First-principles data

According to r2SCAN, rutile tin dioxide (space group No. 136) (Imma symmetry before relaxation) has a second-order elastic constant C44 of 99.47 GPa and an energy difference ΔE vs. the rutile-type polymorph of -0.02 meV atom⁻¹. In the lab, it shows a C44 of 103 GPa (single crystal, ultrasonic pulse superposition).